{"compound": "CsI2Tl", "space_group": "R3m", "method": "r2SCAN+SOC", "computed energy gap [eV]": 3.01}
{"compound": "C3SiTaTi", "space_group": "Imm2", "method": "HSEsol", "computed energy gap [eV]": 0.00}
{"compound": "ordered Sn0.2Ge0.8Se0.8Te0.2", "space_group": "R3m", "system": "biaxial ε_∥ = +1.5%, (0001) plane", "method": "B3PW91", "computed energy gap [eV]": 1.09}
{"compound": "FeIr5", "space_group": "Cmmm", "system": "ε_[100] = +1.2%, uniaxial", "method": "DFT (PBEsol)", "computed energy gap [eV]": 0.00}
{"compound": "NaRhS2", "space_group": "P-3m1", "system": "ε_[11-20] = +2%, uniaxial", "method": "hybrid DFT (HSE06)", "computed energy gap [eV]": 2.04}
{"compound": "AsGe5W3", "space_group": "C2", "system": "at the lattice parameters of Ta3Ge5As", "method": "hybrid DFT (HSE06)", "computed energy gap [eV]": 0.00}
{"compound": "Ti3MoSi2", "space_group": "Cmmm", "method": "DFT (PBEsol)", "computed energy gap [eV]": 0.00}
{"compound": "AlGaS2SeTeZn", "space_group": "P1", "method": "HISS", "computed energy gap [eV]": 2.90}
{"compound": "ordered Sn0.25Si0.25Ge0.5", "space_group": "Fmm2", "system": "biaxial ε_∥ = +3%, (010) plane", "method": "hybrid DFT (HSE06)", "computed energy gap [eV]": 0.00}
{"compound": "CoGa2Rh3", "space_group": "P-3m1", "method": "hybrid DFT (HSE06)", "computed energy gap [eV]": 0.00}
{"compound": "Co2DyTi2", "space_group": "I4/mmm", "system": "ε_[100] = +1.5%, uniaxial", "method": "DFT (PBEsol)", "computed energy gap [eV]": 0.00}
{"compound": "TaWCoRu5", "space_group": "Immm", "method": "OFR2", "computed energy gap [eV]": 0.00}
{"compound": "Cu3GeSr2", "space_group": "R-3m", "method": "hybrid DFT (HSE06)", "computed energy gap [eV]": 0.00}
{"compound": "H2K2STe", "space_group": "Cm", "method": "hybrid DFT (HSE06)", "computed energy gap [eV]": 1.72}
{"compound": "Al2Mg2Se3Te2", "space_group": "P-3m1", "method": "HSE06+D3(BJ)", "computed energy gap [eV]": 2.51}
{"compound": "ordered TiTe2.5Se0.5", "space_group": "Pm", "method": "HSE06+D3(BJ)", "computed energy gap [eV]": 0.00}
{"compound": "ordered In0.5Al0.5N", "space_group": "Pmn2_1", "observed": "In0.5Al0.5N (alloy, wurtzite, P63mc): optical gap 2.56 eV (film, sputtered on sapphire, degenerate n-type 10^20-10^21 cm-3, Burstein-Moss shifted)", "method": "DFT (PBEsol)", "computed energy gap [eV]": 1.06}
{"compound": "ordered In0.75Al0.25As0.5Sb0.5", "space_group": "P3m1", "system": "6 GPa", "method": "HISS+SOC", "computed energy gap [eV]": 0.45}
{"compound": "MnOsSi4", "space_group": "P4/mmm", "method": "PBEsol+DMFT", "computed energy gap [eV]": 0.00}
{"compound": "RbSe2Y", "space_group": "R3m", "method": "WC", "computed energy gap [eV]": 1.97}
{"compound": "Sn2Si", "space_group": "Imma", "method": "DFT (r2SCAN)", "computed energy gap [eV]": 0.00}
{"compound": "BrCl3Cs2I2Sn", "space_group": "Fmm2", "method": "GW (G0W0 from HSE06)", "computed energy gap [eV]": 3.86}
{"compound": "BiO2", "space_group": "C2/c", "system": "ε_[001] = +3%, uniaxial", "observed": "unstrained BiO2 (C2/c): band gap 2.0 eV (powder)", "method": "DFT (r2SCAN)", "computed energy gap [eV]": 1.70}
{"compound": "O6ScSn2Ta", "space_group": "Amm2", "method": "RS-DDH", "computed energy gap [eV]": 3.50}
{"compound": "ε-NTa", "space_group": "P-62m", "observed": "band gap 0 eV (ε, hexagonal, a metal, no gap)", "method": "HISS+SOC", "computed energy gap [eV]": 0.00}
{"compound": "4H-CSi", "space_group": "P6_3mc", "system": "-1.5% biaxial strain in (11-20), no Poisson relaxation", "observed": "unstrained CSi (4H, P63mc): band gap 3.3 eV (approximate)", "method": "mTASK", "computed energy gap [eV]": 2.95}
{"compound": "ordered TiW0.5Mo0.5SSe3", "space_group": "Pmm2", "system": "biaxial ε_∥ = -1%, (010) plane", "method": "HISS+SOC", "computed energy gap [eV]": 0.00}
{"compound": "BeS", "space_group": "P42/mnm", "system": "+1% uniaxial strain along [001], other dimensions held", "observed": "unstrained BeS (F-43m): band gap 5.5 eV", "method": "DD-r2SCANH", "computed energy gap [eV]": 4.95}
{"compound": "O3Sb2", "space_group": "P2_1/c", "system": "biaxial ε_∥ = -1.2%, (010) plane", "observed": "unstrained O3Sb2 (Fd-3m): optical gap 4.0 eV (roughly, for indirect transitions, at an unstated temperature, by optical measurements)", "method": "r2SCAN+D3(BJ)", "remark": "doubtful: it relaxed to a cell whose proportions differ from the given one's by over 8%", "computed energy gap [eV]": 2.82}
{"compound": "Mg2O4Zr", "space_group": "Pbam", "method": "DSH", "computed energy gap [eV]": 7.19}
{"compound": "Sc4Te5Se", "space_group": "C2", "method": "evGW0@PBEsol", "computed energy gap [eV]": 1.52}
{"compound": "Ir2Si", "space_group": "Fm-3m", "method": "HSEsol", "computed energy gap [eV]": 0.00}